PET-MAD-S 1.6+D3(BJ) (machine-learned potential) predicts that Li2MgHgF6 (space group P4/mmm) has a V/N of 15.1 Å³ per atom.
DFT-PBEsol predicts that Ge5C3 (space group P-43m) has a lowest Γ-point phonon frequency excluding acoustic modes (imaginary reported as negative) of 135.4 1/cm.
DFT (LDA) predicts that SO2 (space group Aea2) (at 3 GPa) has an electron band mass of 1.36 m₀.
PET-OMat-S (machine-learned potential) predicts that TeS2 (space group P63/mmc) (remark: doubtful: it includes the strain energy of another functional's geometry) has a formation energy per atom of 0.32 eV per atom.
MACE-MPA-0 (machine-learned potential) gives Ti3PtAu2 (space group P4/mmm) a lowest Γ-point phonon frequency excluding acoustic modes (imaginary reported as negative) of 52.43 1/cm.
hybrid DFT (HSE06) gives BaPbGa4O8 (space group Pm) a calculated minimum direct band gap of 4.859 eV.
SOGGA gives PrCuO3 (space group R-3c) (+3.38% shear strain between [11-20] and [0001]) a magnetic moment per atom of 0.30 μB/atom.
r²SCAN+rVV10 predicts that Pb3ZrTiRuO9 (space group Amm2) (+2.4% biaxial strain in the (100) plane) has a magnetic moment per atom of 0.13 μB/atom.
r²SCAN+D3(BJ)-ATM gives HfTiZn4Al6 (space group I-42m) a formation energy per atom of -0.12 eV per atom.
PBEsol+DMFT predicts that Pd7Si (space group Fm-3m) has a largest long-lived d-shell local moment in the paramagnetic state of 0.069 μ_B, a largest instantaneous d-shell moment m_inst of 0.712 μ_B and a ratio of the quasiparticle effective mass to the band mass of 1.130.
DFT-PBEsol gives a sheet of CdI2 a directionally averaged hole effective mass (harmonic mean) of 0.697 m₀.
SevenNet-l3i5 (machine-learned potential) gives ZrPt6Ag (space group Amm2) a Hill shear modulus of 57.63 GPa, a VRH-averaged elastic modulus E of 158.1 GPa, a largest normal-mode wavenumber at the simulation cell's Brillouin-zone center of 194.9 1/cm, a relative energy E_rel (reference: P4/mmm ordering) of -7.672 meV/atom, a polycrystalline Poisson's ratio ν (Hill average) of 0.372 and an aggregate compressional wave velocity VP of 4.040 km s⁻¹.
DFT-PBEsol gives Co2MnPd (space group P4/nmm) a magnetic moment per atom of 1.40 μB/atom.
DFT (r2SCAN) gives HfFeIr2 (space group P4/mmm) (remark: doubtful: it relaxed to a cell whose proportions differ from the given one's by over 8%) a magnetic moment per atom of 0.92 μB/atom.
Experiment gives Cu3SbSe4 (I-42m) a band gap of 0.31 eV (300 K, reported gaps scatter widely, probably defects, absorption). hybrid DFT (HSE06) gives Cu3SbSe4 (space group Pmm2) a calculated Eg of 0.00 eV.
AM05 gives Nb2Mn3Au (space group P63/mmc) an electronic density of states near the Fermi level (within about 0.4 eV) of 1.032 states/eV per atom.
hybrid DFT (HSE06) predicts that Na2ScInCl6 (space group R3) (R3 order with 25% unlike pairs) (remark: doubtful: it includes the strain energy of another functional's geometry) has a configurational energy relative to the ordered R3 structure containing 100% unlike pairs of 0.912 meV/atom.
DFT (r2SCAN) gives chalcopyrite MgSiP2 (+1% uniaxial strain along [100]) a directionally averaged hole effective mass (harmonic mean) of 0.367 m₀, a median photon energy of the optical transitions of 5.002 eV, an energy difference ΔE with respect to the unstrained lattice of 0.525 meV/atom and a uniaxial stress (tension positive) of 0.821 GPa.
DFT (r2SCAN) predicts that Y3NbO7 (space group Pnma) (remark: without LO-TO splitting) has a top zone-centre optical mode of 900 1/cm.
PET-OMat-S (machine-learned potential) predicts that MnFe2Pb3 (space group Cmmm) has a formation energy per atom of 0.32 eV per atom.
SCAN predicts that RbCoF3 (space group P4/mmm) (on the lattice of KCoF3) has a magnetic moment per atom of 0.00 μB/atom.
PET-OMat-S (machine-learned potential) gives K2SCl4Br2 (space group I4/mmm) a formation energy per atom of -1.08 eV per atom.
When LiTaO3 (R3c) is measured, the density is 7450 kg/m³ (single crystal, trigonal 3m) and a = 5.159, c = 13.745 Å (powder XRD). DFT-PBEsol predicts that ferroelectric LiTaO3 has a density of 7.442 g/cm^3, a mean NN distance of 1.945 Å, an a of 5.144 Å and a ⟨d⟩ from the Ta site to its 6 NNs of 1.990 Å.
hybrid DFT (HSE06) gives Co4Ge (space group C2/c) (spins ferromagnetic) an electronic density of states near the Fermi level (within about 0.2 eV) of 0.306 states/eV per atom, a near-EF spin polarization of -30.23 % and a maximum spin magnetic moment on a single atom of 1.986 μ_B.